Computed values

cubic HfPdAl (space group F-43m, no. 216), (110) surface plane, 4.3 Å thick by LDA (remark: doubtful: it includes the strain energy of another functional's geometry) => surface energy σ 1.83 J m⁻²
rock-salt barium selenide, (110) surface plane, 18.9 Å thick by PBE+D3 => calculated E<sub>gap</sub> 1.61 eV; vs experiment: bulk BaSe (Fm-3m): band gap = 3.58 eV
rhombohedral Si<sub>2</sub>CGe (space group R3m, no. 160), P on the C site, 1/7 substitution by TPSS (remark: doubtful: it includes the strain energy of another functional's geometry) => ΔE<sub>sub</sub> -0.71 eV
CoSi<sub>2</sub> (cobalt disilicide), (110) slab, t ≈ 8 Å, outermost Si atoms replaced with Cu by GGA-PBEsol => average nearest-neighbor distance 2.252 Å, geometric thickness (center to center of the outermost atoms) 5.640 Å, distance from a substituted site to the nearest host atom in the film 2.306 Å
cubic Laves phase CaIr<sub>2</sub>, neutral Ca vacancy, simulation box of 24 atoms by GGA-PBE => density of states N(E) averaged over approximately E<sub>F</sub> ± 0.4 eV 0.924 states/eV per atom
tetragonal calcium carbide, (110) surface plane, 13.5 Å thick by GGA-PBEsol => calculated E<sub>gap</sub> 1.14 eV
rhombohedral LaMo<sub>6</sub>S<sub>8</sub> (lanthanum molybdenum sulfide) (space group R-3, no. 148), Br on the S site (4-fold site), 1/16 substitution by GGA-PBE => ΔE<sub>sub</sub> 0.71 eV
monoclinic Al<sub>3</sub>BP<sub>4</sub> (space group Cm, no. 8), (010) surface plane, 9.3 Å thick by PBE+D3(BJ) (remark: doubtful: it includes the strain energy of another functional's geometry) => surface energy σ 0.95 J m⁻²
tetragonal Ba<sub>3</sub>SrZr<sub>2</sub>Sn<sub>2</sub>O<sub>12</sub> (space group I4mm, no. 107) by GGA-PBEsol => conduction-band effective mass 0.32 m₀
trigonal Hf<sub>3</sub>CN<sub>2</sub> (space group P-3m1, no. 164), neutral C antisite on the N site, biaxial ε<sub>∥</sub> = +0.8% in (0001) ({111} in cubic indices), 24 atoms/cell by GGA-PBE => density of states N(E) averaged over approximately E<sub>F</sub> ± 0.4 eV 0.255 states/eV per atom
monoclinic TiSn<sub>2</sub>S<sub>6</sub> (space group C2/m, no. 12), 2D slab, 1L by PBE+D3(BJ) => VBM depth below vacuum 6.37 eV
rhombohedral Ga<sub>6</sub>P<sub>5</sub>As (space group R3, no. 146) by HSE06@PBE => calculated widest gap in the density of states around E<sub>F</sub> 1.895 eV, calculated occupied-unoccupied gap 1.895 eV